Calculated properties

cubic diamond (carbon), -3% biaxial strain in the (001) plane, other dimensions held
functional: DFT-PBEsol
computed VBM–CBM gap: 3.75 eV
experimental value: unstrained C (diamond, Fd-3m): band gap 5.48 eV (CVD)

Ba2PbMoO6 (P4/mmm)
functional: DFT-r2SCAN
computed VBM–CBM gap: 0.00 eV

aluminum antimonide, -3% uniaxial strain along [111]
functional: GW (G0W0 from PBE)
computed VBM–CBM gap: 1.32 eV
experimental value: unstrained AlSb (F-43m): band gap 1.6 eV

Ba2BiVO6 (Pm)
functional: DFT-r2SCAN
computed VBM–CBM gap: 0.00 eV

ordered Ba0.5Ca0.5TiO3 (P4mm), -2% biaxial strain in the (001) plane
functional: DFT-PBE
computed VBM–CBM gap: 2.16 eV

ordered InP0.375As0.25Sb0.375 (Pm), +3% biaxial strain in the (100) plane
functional: B3LYP
remark: doubtful
computed VBM–CBM gap: 0.57 eV

GaAlSe3 (Cm)
functional: SCAN
computed VBM–CBM gap: 1.04 eV

Si5C3Ge2 (I-4m2), +3.6% uniaxial strain along [001]
functional: DFT (LDA)
computed VBM–CBM gap: 0.00 eV